Simulation summary

| Crystal | Symmetry | Case | Theory | Remark | Result | observed |
|---|---|---|---|---|---|---|
| SiGe | P-3m1 | +2.4% biaxial strain in the (0001) plane | DFT-HSE06 | - | computed E_g^dir 0.566 eV | - |
| Sb4P3As | No. 38 | using the In4P3As cell parameters | DFT-PBE | - | avg. NN distance r_NN 2.613 Å; average of the 4 shortest interatomic distances from the Sb site 2.774 Å | - |
| WMoN2 | P-3m1 | - | LAK | - | mean density of states in a window of roughly ±0.2 eV centred on E_F 0.413 states/eV per atom; ⟨v_F⟩ 7.714 10⁵ m/s | - |
| NiZnSe2 | No. 166 | (0001)-plane biaxial strain: -0.8% | DFT-PBE | without LO-TO splitting | ω_max(Γ) 200 cm^-1 | - |
| Pr2SnPb2 | No. 127 | - | DFT-PBEsol | - | volumetric mass density 9.093 g/cm³; avg. NN distance r_NN 3.109 Å; cell parameter a 8.048 Å; c-axis lattice parameter 4.595 Å; avg. 1NN shell distance (Pb site) 3.007 Å | - |
| TaSnS8 | No. 89 | - | PET-OMat-S (machine-learned potential) | - | E_f -0.26 eV per atom | - |
| TiSn3S4Se4 | No. 156 | [0001] axis strained uniaxially by +1% | PBE+D3(BJ) | - | mean strain normal to the load axis -0.086 % | - |
| Mo4IrPt2Ag | Pmm2 | -0.75% biaxial strain in the (001) plane | MACE-MPA-0 (machine-learned potential) | - | E_strained − E_unstrained 2.897 meV per atom; mean in-plane stress σ_∥ (positive = tensile) -4.083 GPa | - |
| IrPtGeSi | No. 6 | (001)-plane biaxial strain: -1.5% | LAK | - | mean density of states in a window of roughly ±0.2 eV centred on E_F 0.136 states/eV per atom | - |
| tetragonal BaTiO3 | - | [001] axis strained uniaxially by +1.6% | DFT-PBE | doubtful | directionally averaged hole effective mass (harmonic mean) 1.276 m_0 | - |
| Pb2AsTaS6 | No. 12 | - | PBE0 | - | computed E_g^dir 1.771 eV | - |
| Sc2Al2As3N | No. 139 | - | DFT-r2SCAN | - | E_f -0.95 eV per atom | - |
| Zn2PBr | - | ultrathin sheet, uniaxially strained by +0.75% along a shortest lattice vector | DFT-PBEsol | doubtful | valence band maximum below the vacuum level 4.27 eV | - |
| As4P3Cl3 | Pc | - | PBE+D3(BJ) | - | m_e* 0.53 m_0 | - |
| FeCoNi | No. 107 | - | EAM (force field) | - | bulk modulus B 153 GPa | FeCoNi (alloy, Fm-3m): bulk modulus = 177 GPa (from single-crystal sound velocities) |
| TiS2 | - | ultrathin sheet | DFT-HSE06 | - | conduction band minimum below the vacuum level 5.47 eV | - |
| Ti4C3N | No. 221 | [001] axis strained uniaxially by -1.5% | PBE+D2 | - | volume per atom 9.8 Å3/atom | - |
| Se3Cl2 | No. 14 | [100] axis strained uniaxially by +2.4% | PBEsol+D3(BJ) | doubtful | directionally averaged hole effective mass (harmonic mean) 1.188 m_0 | - |
| InGaSe2 | R3m | - | HSE06@PBE | - | computed E_gap 0.96 eV | - |
| MgNiFe4O8 | No. 160 | (0001)-plane biaxial strain: -2.4% | LAK | not the ground state | largest atomic spin magnetic moment 4.173 μB | - |
| Cu3Au-type ScIr3 | - | - | PET-OMat-S (machine-learned potential) | without LO-TO splitting | ω_max(Γ) 249 cm^-1 | - |
| Cd2AsBr | No. 156 | using the Cd2AsI cell parameters | DFT (LDA) | - | computed E_gap 0.00 eV | - |
| IrO2 | - | ultrathin sheet | optB88-vdW | - | work function Φ 6.79 eV | - |
| Al6P5As | No. 156 | - | MACE-MPA-0 (machine-learned potential) | - | volume per atom 21.1 Å3/atom | - |
| Sb2SeTe2 | - | sheet, -1.5% biaxial strain in its plane | PET-OMat-S (machine-learned potential) | - | lowest ω_opt(Γ) (< 0 if imaginary) 46.79 cm^-1 | - |
| Ge3Si2C | No. 8 | - | GFN1-xTB (tight binding) | - | mean density of states in a window of roughly ±0.4 eV centred on E_F 0.119 states/eV per atom | - |
| CdHgZn2S4 | No. 156 | P3m1 ordered phase, 10% dissimilar pairs | DFT-r2SCAN | - | volumetric mass density 5.265 g/cm³; avg. NN distance r_NN 2.407 Å; cell parameter a 3.967 Å; c-axis lattice parameter 26.47 Å | - |
| Hg2Cd2O3S | No. 123 | - | MACE-MPA-0 (machine-learned potential) | - | volume per atom 16.5 Å3/atom | - |
| Pb2BiVO6 | P4/mmm | - | DFT-PBEsol | not the ground state | DOS(E_F) 0.172 states/eV per atom; spin polarization P close to the Fermi level 67.80 %; largest atomic spin magnetic moment 0.699 μB | - |
| B4N3P | No. 156 | - | DFT-PBEsol | - | mean density of states in a window of roughly ±0.2 eV centred on E_F 0.078 states/eV per atom | - |
| graphite (C) | No. 194 | [1-100]–[11-20] shear strain: +3.38% | r²SCAN+rVV10 | - | lowest ω_opt(Γ) (< 0 if imaginary) 37.62 cm^-1 | - |
| hexagonal GeSb4Te7 | No. 164 | [0001] axis strained uniaxially by +0.5% | rev-vdW-DF2 | - | cell parameter a 4.304 Å; c-axis lattice parameter 23.74 Å; volumetric mass density 6.333 g/cm³; avg. NN distance r_NN 3.033 Å; distance from antimony to the closest atom in its first coordination shell 3.023 Å; d_max from Sb to its first coordination shell 3.196 Å | unstrained GeSb4Te7 (trigonal layered 147 phase, P-3m1): a = 4.23, c = 23.82 Å (single crystal, 300 K, powder XRD); unstrained GeSb4Te7 (trigonal, P-3m1): density = 6.503 g/cm³ (calculated from lattice parameters) |